Computed values

Formula, Space group, Case, Method, Remark, Calculated E_g [eV], lab value
ZrTi2Ge, "Cmcm, no. 63", -, r²SCAN, -, 0.00, -
Cs3Bi2Br9, P-3m1, -, HSE06, -, 3.13, "optical gap 2.6 eV (trigonal layered perovskite derivative, powder, UV-vis diffuse reflectance)"
LiYZrTe4, "P3m1, no. 156", -, r2SCAN+D4, -, 0.00, -
Rh7Ga8, "I4/mmm, no. 139", -, r²SCAN, -, 0.00, -
CsAlS2, "C2/c, no. 15", start: r²SCAN, GW (G0W0@r2SCAN), -, 5.69, -
Tm5Pd2Cd, "I4/mcm, no. 140", -, r²SCAN, 4f levels left out, 0.00, -
cubic Sc2O3, Ia-3, -, r²SCAN, -, 4.44, band gap 6.3 eV (bixbyite)
Cu3TaTe2Se2, "Cmm2, no. 35", -, HSE06+D3, -, 1.38, -
Hf2Nb3C4, C2/m, -, r²SCAN, -, 0.00, -
LaNCl, "C2/m, no. 12", -, HSE06, -, 1.22, -
NaAg2TaS4, "I-42m, no. 121", -, r2SCAN+rVV10, -, 2.06, -
Be2TeSe, "P-4m2, no. 115", -, HSE06, -, 2.60, -
Ca4O3(OH)2, "P-3m1, no. 164", -, evGW0, -, 7.26, -
MgAu8, "C2/m, no. 12", -, r²SCAN, -, 0.00, -
CsSrI3, "Pm-3m, no. 221", -, HSE06, -, 4.66, -
Th(NH2)N, P21/c, -, HSE06, -, 3.55, -
Ba2RhTaO6, Fm-3m, -, HSE06, -, 3.05, -
BaLa2ZnO5, "I4/mcm, no. 140", -, HSE06, -, 4.66, "optical gap 4.7 eV (roughly, from a Tauc plot for an indirect gap, at an unstated temperature, by diffuse reflectance, on a powder)"
TbNi2P2, "I4/mmm, no. 139", -, r²SCAN, 4f levels left out, 0.00, -
Li4SiS4, "Pnma, no. 62", -, HSE06, -, 4.37, -
Cs2KYF6, Fm-3m, -, HSE06, -, 8.76, -
YZrSb, "I4/mmm, no. 139", -, r2SCAN+rVV10, -, 0.00, -
Ba2Th5Si12, "P6/mmm, no. 191", -, r2SCAN+rVV10, -, 0.00, -
LaScMg2, "Fm-3m, no. 225", -, r²SCAN, -, 0.00, -
Sr3V2O8, R-3m, -, r²SCAN, -, 4.10, "optical gap 3.85 eV (rhombohedral, fundamental absorption boundary, optical absorption)"
Rb2LiTlCl6, "Fm-3m, no. 225", -, HSE06, -, 2.93, -
SrThI6, "P-31c, no. 163", -, r2SCAN+rVV10, -, 3.52, -
scheelite-type CsTcO4, "I41/a, no. 88", -, HSE06, -, 5.06, -
LaAlN2, I-42d, -, r²SCAN, -, 2.55, -
chalcopyrite ZnSnP2, I-42d, -, r2SCAN+rVV10, -, 1.28, band gap 1.62 eV
ZrSi2PoO8, I-4m2, -, HSE06, -, 4.95, -
AcOBr, "P4/nmm, no. 129", -, r²SCAN, -, 4.74, -